First-principles data

- Pt1 Ti4 in R-3m: r2SCAN+SOC E_f -0.49 eV atom⁻¹
- N1 Nd3 Si1 in Pm-3m: DFT (PBEsol) bulk modulus K 74 GPa
- F6 Hg1 Zr1 in R-3: PET-MAD-S 1.6 (machine-learned potential) (remark: doubtful: it relaxed to a cell whose proportions differ from the given one's by over 8%) isotropic shear modulus μ (Hill approximation) 9.13 GPa, Young's modulus (Voigt–Reuss–Hill average) 20.90 GPa, second-order elastic constant C11 21.24 GPa, second-order elastic constant C12 -5.54 GPa, second-order elastic constant C13 10.08 GPa, second-order elastic constant C33 36.15 GPa
- diamond cubic Si: GFN1-xTB (tight binding) cell volume per atom 22.0 A^3/atom; vs measured: volume = 20.02 Å³/atom (298 K, diffraction)
- Ag2 S3 Sb1 in Imm2: HSEsol (remark: doubtful: it relaxed to a cell whose proportions differ from the given one's by over 8%) bulk modulus K 50 GPa
- Co1 Sc1 Zn1 in Imma: r2SCAN meta-GGA E_f -0.25 eV atom⁻¹
- TiW in Imma: PET-OMat-S (machine-learned potential) cell volume per atom 16.4 A^3/atom
- Ba2 Ca1 S1 Se3 Sn1 in Pm: optPBE-vdW E_f -1.74 eV atom⁻¹
- Gd3 Na2 Rb1 S6 in C2/m: r2SCAN meta-GGA (remark: doubtful) CBM effective mass 0.55 m0
- Hf2 N1 Si1 in P63/mmc: r2SCAN meta-GGA E_f -1.18 eV atom⁻¹
- zinc-blende CdS in F-43m, +2% uniaxial strain along [110], other dimensions held: SOGGA11-X computed E_g 3.77 eV; vs measured: unstrained CdS (sphalerite, F-43m): band gap = 2.42 eV (298 K)
- Be1 Hg1 S2 in I-42d: r2SCAN meta-GGA CBM effective mass 0.24 m0
- Mo1 Pd3 Se5 in R3: HSE06 hybrid DFT (remark: doubtful: it includes the strain energy of another functional's geometry) E_f -0.10 eV atom⁻¹
- Co1 Cu2 In1 Pd1 in P3m1, with the lattice vectors of CoPdAu2In: r2SCAN meta-GGA magnetic moment 0.43 Bohr magnetons per atom
- La4Pd3O8 in I4/mmm, -0.8% biaxial strain in the (001) plane: r2SCAN meta-GGA (remark: without LO-TO splitting) highest optical phonon frequency at Γ 621 cm⁻¹
- ordered Hg0.4Zn0.6S0.8Se0.2 in R3m: HSE06 hybrid DFT computed direct gap E_g,dir 0.657 eV